| compound | space group | case | method | remark | electron affinity [eV] | experiment |
|---|---|---|---|---|---|---|
| wurtzite gallium nitride (10$\bar{1}$0) surface | P6$_3$mc, hexagonal | 8.3 Å thin film | vdW-DF-cx | - | 4.1 | electron affinity 4.06 eV ((10-10) face, scanning tunnelling spectroscopy in vacuum) |
| SbBr3 | C2/m | sheet, 4 layers | HSE06 | - | 4.1 | - |
| In1 Sb1 Se3 | - | two-dimensional structure | PBE | - | 5.1 | - |
| Al2 As2 In3 P3 (010) surface | Cm, monoclinic | 8.2 Å thin film | PBEsol | - | 4.1 | - |
| S1 Se1 W1 | P$\bar{3}$m1, trigonal | two-dimensional structure, 4-layer slab | PW91 | - | 4.2 | - |
| CdCl$_2$ (cadmium chloride) | R$\bar{3}$m, rhombohedral | two-dimensional structure, 2-layer slab | PBEsol+D3 | - | 4.3 | - |
| PbSe (lead selenide) | - | (110) surface slab, ≈9 Å thick, Pb → Mg substitution at the outermost Pb sites | PBEsol | - | 3.7 | - |
| PbSO$_3$ (lead sulfite) | - | two-dimensional structure | PBEsol | - | 2.0 | - |
| Se1 Te8 (100) surface | C2, monoclinic | 11.1 Å thin film | HSE06@PBE | - | 4.0 | - |
| As2 Br2 Sc1 V1 | Pm, monoclinic | two-dimensional structure, 1 ML | LDA | doubtful | 5.1 | - |
| Pb5 S3 Se1 Te1 (11$\bar{2}$0) surface | R3m, rhombohedral | 4.3 Å thin film | PBE | - | 3.2 | - |
| ordered PbS$_{0.5}$Se$_{0.5}$ (110) surface | P4/mmm, tetragonal | 6.0 Å thin film | PBE0@PBE | - | 2.4 | - |
| rutile germanium dioxide (001) surface | P4$_2$/mnm, tetragonal | 5.8 Å thin film | HSE06@PBE | - | 5.3 | - |
| Zn2SiO4 | I-42d | (110) surface, 12.4 Å film | PBE | - | 5.5 | - |
| In1 O6 P1 Sr2 (110) surface | Fm$\bar{3}$m, cubic | 8.2 Å thin film | HSE06@PBE | - | 4.7 | - |
| Al1 Cu2 In1 Se4 (11$\bar{2}$0) surface | P$\bar{3}$m1, trigonal | 9.9 Å thin film | PBE | - | 4.9 | - |
| GaSe (gallium selenide) | - | two-dimensional structure | revPBE | - | 3.2 | - |
| As2 Ga3 Sb1 (11$\bar{2}$0) surface | P3m1, trigonal | 8.4 Å thin film | PBE | - | 3.9 | - |
| rutile tin dioxide (100) surface | - | 7.2 Å thin film | LDA | - | 6.6 | SnO2 (P42/mnm): electron affinity 4.8 eV |
| K1 Na1 Te1 (001) surface | Pnma, orthorhombic | 4.7 Å thin film | PBE0@PBE | - | 0.9 | - |
| Al2 As5 Ga1 In2 (11$\bar{2}$0) surface | R3m, rhombohedral | 4.1 Å thin film | PBEsol+D3(BJ) | - | 3.5 | - |
| ordered Cd$_{0.5}$Zn$_{0.5}$Se (11$\bar{2}$0) surface | P3m1, trigonal | 6.2 Å thin film | PBE | - | 3.9 | - |
| Br1 P1 Zn2 | R3m, rhombohedral | two-dimensional structure, 1 ML | LDA | doubtful | 4.2 | - |
| Ca2ZnN2 | I4/mmm | (110) surface, 10.0 Å film | PBEsol | - | 2.6 | - |
| tetragonal SiS2 | I-42d | (110) surface, 7.6 Å film | PBE | - | 4.4 | - |
| 1T-hafnium disulfide | - | two-dimensional structure, 4-layer slab | SCAN | - | 5.3 | - |
| Pb1 Se2 Zn1 | R3m, rhombohedral | two-dimensional structure, 1 ML | MS2 | - | 4.5 | - |
| cubic indium phosphide (110) surface | F$\bar{4}$3m, cubic | 4.2 Å thin film | PBE | - | 3.6 | electron affinity 4.4 eV ((110) face, derived from the photoelectric threshold) |
| Br4 Pd1 Pt1 | - | two-dimensional structure | HSE06 | doubtful | 4.4 | - |
| Cs1 I2 Tl1 (10$\bar{1}$0) surface | P$\bar{3}$m1, trigonal | 13.5 Å thin film | PBEsol | - | 2.8 | - |
| periclase (magnesium oxide) | - | (001) surface, 10.5 Å thin film | PBEsol | - | 1.6 | MgO (rocksalt, Fm-3m): electron affinity 0.85 eV (300 K) |
| Bi1 Br1 Cd1 S2 (100) surface | C2/m, monoclinic | 6.6 Å thin film | HSE06@PBE | - | 3.9 | - |